Calculated properties

PBEsol+DMFT run on trigonal Cu3Nb2S8 in P-3m1 finished: maximum long-time d-shell magnetic moment in the paramagnetic phase = 0.074 μ_B, largest equal-time local magnetic moment of any d shell = 1.651 μ_B, mass enhancement m*/m = 1.036
GGA-PBEsol run on MnPt2Al in Cmmm (remark: not the ground state) finished: atomic volume = 14.2 Å3/atom
GGA-PBEsol run on double perovskite NaLa2TaO6, -1% biaxial strain in the (001) plane finished: strain energy Es = 1.973 meV atom⁻¹, average in-plane stress (tensile positive) = -2.097 GPa
r²SCAN run on orthorhombic FeNbGe2 in Pmmn, spins up-down-up-down finished: largest local spin magnetic moment μ_spin = 2.533 μ_B
GW (G0W0@HSE06) run on orthorhombic Ge2H6O2S in Cmcm, -0.75% uniaxial strain along [010] finished: calculated direct band gap = 5.787 eV
HSE run on monoclinic NbW3Ni4Ge4 in Pm finished: calculated band-gap energy = 0.00 eV
r2SCAN-L run on tetragonal La2NAs in P4/mmm finished: atomic volume = 24.5 Å3/atom
GGA-PBEsol run on monoclinic LaAlTeSe in Pm, -0.75% uniaxial strain along [010] (remark: doubtful: the gap is so narrow that the bands may be inverted) finished: average electron effective mass = 0.39 m₀
GLLB-SC run on RuAsTe in P21 finished: calculated direct band gap = 1.395 eV
DD-r2SCANH run on tetragonal Cs2TeO2F4 in I4/mmm finished: calculated band-gap energy = 8.21 eV
GGA-PBEsol run on hexagonal TiPdGe in P-62m finished: DOS within ~0.2 eV of EF = 0.540 states/eV per atom
r²SCAN run on rhombohedral NaRhF6 in R-3, -0.5% biaxial strain in the (0001) plane (remark: doubtful: the cell may not be fully relaxed) finished: cell parameter a = 5.061 Å, density ρ = 3.659 g/cm3 [measured: unstrained NaRhF6 (R-3): a = 5.24, c = 14.62 Å (powder XRD)]
r2SCAN+SOC run on trigonal Ag8CuBi3 in P3m1 finished: E_form = 0.24 eV/atom
optB88-vdW run on triclinic C9H11ClN2O in P-1, at 1 GPa (remark: doubtful) finished: average electron effective mass = 5.07 m₀
HSE06+D3(BJ) run on AsSe in P21/c finished: calculated direct band gap = 2.169 eV
r²SCAN run on tetragonal Ni4Ag3 in I4/mmm finished: B0 = 145 GPa
GGA-PBEsol run on tetragonal Pb2ZrSnO6 in P4mm finished: average electron effective mass = 0.37 m₀
PBEsol+DMFT run on cubic LiHfRhPb in F-43m finished: maximum long-time d-shell magnetic moment in the paramagnetic phase = 0.016 μ_B, largest equal-time local magnetic moment of any d shell = 1.183 μ_B
r2SCAN+SOC run on orthorhombic ZrPtSi in Pnma, +1% uniaxial strain along [001] finished: strain energy Es = 1.479 meV atom⁻¹, stress along the uniaxial loading direction (positive for tension) = 2.844 GPa
r²SCAN run on C8H8BrNSe2 in P21 finished: average electron effective mass = 2.29 m₀
r²SCAN run on tetragonal Ti4CoAg3 in P4/mmm finished: E_form = -0.03 eV/atom
GGA-PBEsol run on rhombohedral PtAu in R-3m finished: DOS within ~0.2 eV of EF = 0.608 states/eV per atom, average Fermi velocity = 6.290 10⁵ m/s
vdW-DF-cx run on orthorhombic In3S4 in Cmmm, -3% uniaxial strain along [010], other dimensions held (remark: doubtful) finished: strain energy Es = 7.976 meV atom⁻¹
GGA-PBEsol run on monoclinic ordered ZnS0.25Se0.75 in Pm finished: total energy with respect to the Pmn21-ordered phase = 3.289 meV atom⁻¹